With DFT (PBE), we obtain for YBi2O4Cl [P4/mmm] a cell parameter a of 3.895 Å, a cell parameter along the c axis of 9.085 Å, a mass density of 7.304 g/cm3, a mean distance to the closest neighbouring atom of 2.414 Å, a min. Bi–1NN distance of 2.250 Å and a maximum first-shell Bi–neighbour separation r_max of 2.250 Å. Measurements on it find a = 3.849, c = 8.885 Å (diffraction). With DFT (PBE), we obtain for Ta3AlC2 MAX phase a cell parameter a of 3.101 Å, a cell parameter along the c axis of 19.26 Å, a mass density of 12.30 g/cm3, a mean distance to the closest neighbouring atom of 2.309 Å, a min. Al–1NN distance of 2.863 Å and a maximum first-shell Al–neighbour separation r_max of 3.101 Å. When it is measured, a = 3.09, c = 19.15 Å (MAX phase) and the density is 12.2 g/cm³ (theoretical density from lattice parameters). With DFT (PBE), we obtain for Co11 Ge5 Mn4 [R-3m] a cell parameter a of 4.046 Å and a cell parameter along the c axis of 49.59 Å. With DFT (r2SCAN), we obtain for C3 Mo1 Ta2 [C2/m] (+0.75% uniaxial deformation along [001]) a cell parameter a of 13.67 Å, a unit cell dimension b of 3.132 Å, a cell parameter along the c axis of 6.310 Å, a mass density of 12.47 g/cm3, a mean distance to the closest neighbouring atom of 2.196 Å and a min. Ta–1NN distance of 2.182 Å. With DFT (PBEsol), we obtain for O6 Ru1 Sr2 Zr1 [I4/m] (P = 4.5 GPa) a cell parameter a of 5.584 Å, a cell parameter along the c axis of 8.025 Å, a mass density of 6.152 g/cm3, a mean distance to the closest neighbouring atom of 2.093 Å, a min. Zr–1NN distance of 2.051 Å and a maximum first-shell Zr–neighbour separation r_max of 2.051 Å. With DFT (PBEsol), we obtain for C1 Fe3 Ga1 [Pm-3m] (spin-unpolarized) a cell parameter a of 3.699 Å, a mass density of 8.178 g/cm3 and a mean distance to the closest neighbouring atom of 2.003 Å. With DFT (PBE), we obtain for ε-Ag3Sn (under biaxial strain of +0.75% in the (001) plane) a cell parameter a of 4.925 Å, a unit cell dimension b of 6.135 Å, a cell parameter along the c axis of 5.173 Å, a mass density of 9.398 g/cm3, a mean distance to the closest neighbouring atom of 2.970 Å and a min. Sn–1NN distance of 2.985 Å. Measurements on Ag3Sn (Pmmn) find a = 4.78, b = 5.968, c = 5.184 Å (diffraction, on the paper's own axes). Measurements on unstrained Ag3Sn (Pmmn) find a density of 9.83 g/cm³ (aged filings). Calculations on HfMoCN [P-6] (at 4 GPa) with DFT (r2SCAN) yield a cell parameter a of 5.269 Å, a cell parameter along the c axis of 5.843 Å, a mass density of 10.65 g/cm3, a mean distance to the closest neighbouring atom of 2.089 Å, a min. N–1NN distance of 2.105 Å and a maximum first-shell N–neighbour separation r_max of 2.198 Å.